According to PET-OMAD-S+D3(BJ) (machine-learned potential), tetragonal ordered Cd0.5Zn0.5S [P-4m2, #115] (+1.2% biaxial strain in the (001) plane) has a volume of 21.4 Å3/atom.
At the LDA level, B2 TiRu [Pm-3m, #221] shows a volume of 13.8 Å3/atom. Experiment gives TiRu (Pm-3m) a volume of 14.42 Å³/atom (diffraction).
According to r2SCAN, AuCu3-type ScIn3 has a volume of 22.7 Å3/atom. When it is measured, the volume is 22.18 Å³/atom (diffraction).
According to Vashishta (force field), zinc-blende InP [F-43m] (at 8 GPa) has a volume of 23.2 Å3/atom. Experimentally, InP (F-43m) at ambient pressure has a volume of 25.03 Å³/atom (diffraction).
According to PET-OMAD-S (machine-learned potential), C15 ZrMo2 (at 5 GPa) has a volume of 17.3 Å3/atom. Experimentally, ZrMo2 (Fd-3m) at ambient pressure has a volume of 18.36 Å³/atom (diffraction).
According to r2SCAN, tetragonal Ru2 Ta3 Ti1 [P4/mmm, #123] has a volume of 16.2 Å3/atom.
At the PBEsol level, cubic ordered HgTe0.25S0.75 [P-43m, #215] shows a volume of 27.7 Å3/atom.
At the r2SCAN level, rock-salt TiC [Fm-3m, #225] shows a volume of 10.1 Å3/atom. In experiments on it, the volume is 10.13 Å³/atom (diffraction).
According to PET-OMat-S (machine-learned potential), InVNAs [R3m] has a volume of 18.1 Å3/atom.
At the PET-OMAD-S (machine-learned potential) level, cubic Ti1 W7 [Pm-3, #200] shows a volume of 15.9 Å3/atom.
At the r2SCAN level, hexagonal La2O2S [P-3m1, #164] (+1.5% biaxial strain in the (0001) plane) shows a volume of 20.1 Å3/atom. As measured, unstrained La2O2S (P-3m1) has a volume of 19.70 Å³/atom (diffraction).
At the PBEsol level, Y4Cd3Hg [Im-3m] shows a volume of 24.9 Å3/atom.
At the PBEsol level, tetragonal Al1 As3 Ga2 [I-4m2, #119] shows a volume of 23.0 Å3/atom.
According to PBEsol+D3, rock-salt KF has a volume of 18.4 Å3/atom. In experiments on KF (Fm-3m), the volume is 19.11 Å³/atom (diffraction).
According to PBE, hexagonal Na [P6_3/mmc, #194] has a volume of 36.8 Å3/atom. As measured, it has a volume of 37.81 Å³/atom (5 K, diffraction).
At the PW91 level, rhombohedral K1 S2 Y1 [R-3m, #166] (-1.5% biaxial strain in the (0001) plane) shows a volume of 25.6 Å3/atom. When unstrained K1 S2 Y1 (R-3m) is measured, the volume is 25.54 Å³/atom (293 K, diffraction).
According to PET-OMAD-S (machine-learned potential), hcp Mg [P63/mmc] has a volume of 22.4 Å3/atom. In experiments on Mg (P63/mmc), the volume is 23.79 Å³/atom (diffraction).
At the PBE level, wurtzite ZnS [P6_3mc, #186] (started as wurtzite) shows a volume of 20.1 Å3/atom. In experiments on ZnS (P63mc), the volume is 19.81 Å³/atom (diffraction).
According to PET-OMAD-S (machine-learned potential), AlH3 [R-3c] (at 6 GPa) has a volume of 7.1 Å3/atom. Measurements on AlH3 (Pnnm) at ambient pressure find a volume of 9.52 Å³/atom (293 K, diffraction).
At the PBEsol level, WP [I41md] shows a volume of 14.3 Å3/atom. Measurements on WP (Pnma) find a volume of 14.39 Å³/atom (diffraction).
At the rSCAN level, trigonal ordered Si0.5Ge0.5 [P-3m1, #164] (+3.6% uniaxial strain along [0001]) shows a volume of 22.0 Å3/atom.
According to AM05, rhombohedral Au1 Pt1 [R-3m, #166] has a volume of 15.8 Å3/atom.
According to PET-OMAD-S (machine-learned potential), trigonal Cs1 I3 Rb2 [P-3m1, #164] has a volume of 42.8 Å3/atom.
At the PBEsol level, trigonal Mg1 O3 Zn2 [P3m1, #156] (+1.5% uniaxial strain along [0001]) shows a volume of 11.9 Å3/atom.